At the r2SCAN+U level, V2O4·H2O [Fmm2, no. 42] shows an average volume per atom of 12 Å³ per atom.
According to r2SCAN+U, Mn2OF5 [P1, no. 1] has an average volume per atom of 11 Å³ per atom.
According to DFT (r2SCAN), Co9Cu2O11 [P-1, no. 2] has an average volume per atom of 10 Å³ per atom.
According to DFT (r2SCAN), Zn9Lu2La [R-3m, no. 166] has an average volume per atom of 18 Å³ per atom.
According to DFT (r2SCAN), Mn2Ga2O7 [Fd-3m] has an average volume per atom of 9 Å³ per atom.
According to DFT (r2SCAN), AcNaO2 [I41/amd, no. 141] has an average volume per atom of 18 Å³ per atom.
At the DFT (PBE) level, GaTl2F5 [P21/m, no. 11] shows an average volume per atom of 21 Å³ per atom.
At the r2SCAN+U level, MoNiO3 [R3c, no. 161] shows an average volume per atom of 11 Å³ per atom.
At the r2SCAN+D4 level, Au3BiBr6 [R-3, no. 148] shows an average volume per atom of 30 Å³ per atom.
According to DFT (r2SCAN), Ir5Lu7Te8 [Amm2, no. 38] has an average volume per atom of 26 Å³ per atom.
At the r2SCAN+U level, CoCl3O2 [Cmcm, no. 63] shows an average volume per atom of 20 Å³ per atom.
At the DFT (PBE) level, α-NaFeO2-type ErKSe2 shows an average volume per atom of 29 Å³ per atom.
According to DFT (PBE), MnLiGe [F-43m, no. 216] has an average volume per atom of 17 Å³ per atom.
According to r2SCAN+rVV10, SnP2Se6 [C2, no. 5] has an average volume per atom of 26 Å³ per atom.
According to DFT (r2SCAN), IrO2F2 [Fdd2, no. 43] has an average volume per atom of 12 Å³ per atom.
At the DFT (r2SCAN) level, Bi4Ca5Sr3 [P4mm, no. 99] shows an average volume per atom of 35 Å³ per atom.
At the r2SCAN+rVV10 level, Li2TeO4 [Imma, no. 74] shows an average volume per atom of 11 Å³ per atom. Experiment gives Li2TeO4 (P4122) a volume of 10.82 Å³/atom (diffraction).
According to r2SCAN+U, RbFe4Pa3O12 [Amm2] has an average volume per atom of 15 Å³ per atom.
According to r2SCAN+rVV10, CsAuC2N2 [R-3m, no. 166] has an average volume per atom of 29 Å³ per atom.
At the DFT (r2SCAN) level, SnAgSc [Pnma, no. 62] shows an average volume per atom of 21 Å³ per atom. As measured, SnAgSc (P-62m) has a volume of 20.94 Å³/atom (293 K, diffraction).
At the DFT (r2SCAN) level, Cu4Pt5Sb [P-1, no. 2] shows an average volume per atom of 14 Å³ per atom.
At the r2SCAN+rVV10 level, P4N4Cl8 [I-4, no. 82] shows an average volume per atom of 22 Å³ per atom. In the lab, P4N4Cl8 (Pnma) shows a volume of 23.65 Å³/atom (diffraction).
At the DFT (PBE) level, L12 ScAl3 [Pm-3m] shows an average volume per atom of 17 Å³ per atom.
According to r2SCAN+U, MnCa3O4 [C2/m, no. 12] has an average volume per atom of 13 Å³ per atom.